{"compound": "tungsten diselenide", "system": "2D form", "method": "MACE-MPA-0+D3(BJ) (machine-learned potential)", "mean in-plane stiffness (2D Young's modulus) [N/m]": 120.4}
{"compound": "NaAg3I4", "space_group": "No. 215", "method": "GFN1-xTB (tight binding)", "bulk modulus K [GPa]": 34}
{"compound": "Pd2GeSi", "space_group": "Pmn21", "system": "+2% biaxial strain in the (100) plane, other dimensions held", "method": "vdW-DF-cx", "density of electronic states g(E) within roughly 0.2 eV on either side of the Fermi level [states/eV per atom]": 0.266}
{"compound": "ordered Mg0.5Zn0.5S", "space_group": "No. 8", "system": "(001) biaxial strain, ε = +2.4%", "method": "DFT (r2SCAN)", "unit cell dimension a [Å]": 6.941, "b [Å]": 12.02, "length of lattice vector c [Å]": 6.233, "density ρ [g/cc]": 2.947, "average nearest-neighbor distance [Å]": 2.382, "smallest first-neighbour distance of zinc [Å]": 2.346}
{"compound": "vanadium disulfide", "system": "2D form", "method": "DFT-PBEsol", "E_vac − E_F [eV]": 5.5}
{"compound": "Mg2Co5GeC2", "space_group": "P4/mbm", "method": "DFT-PBE", "enthalpy of formation [eV/atom]": -0.1}
{"compound": "PbSnS2", "space_group": "No. 123", "method": "DFT-PBE", "remark": "doubtful", "elastic stiffness constant C44 [GPa]": 19.88, "ν (Hill average)": 0.260, "polycrystalline longitudinal sound velocity [km s⁻¹]": 3.894, "S-wave velocity of the polycrystalline material [km s⁻¹]": 2.218, "θ_D from elastic constants [K]": 247.8}
{"compound": "AlP2N3", "space_group": "C2/m", "method": "rev-vdW-DF2", "⟨d_NN⟩ (P site, 3-fold coordination) [Å]": 1.751}
{"compound": "W2S3Se", "space_group": "Cm", "method": "GFN1-xTB (tight binding)", "V/N [Å^3/atom]": 17}
{"compound": "rock-salt strontium selenide", "space_group": "No. 225", "measured": "volume = 30.23 Å³/atom (diffraction)", "method": "PBE+D3(BJ)", "V/N [Å^3/atom]": 30}
{"compound": "Mg3Zn3TeS2Se3", "space_group": "No. 157", "method": "DFT (LDA)", "electron effective mass m* [m_e]": 0.13}
{"compound": "ordered CdS0.5Se0.5", "space_group": "No. 156", "method": "HSE06@PBE", "theoretical energy gap [eV]": 1.6}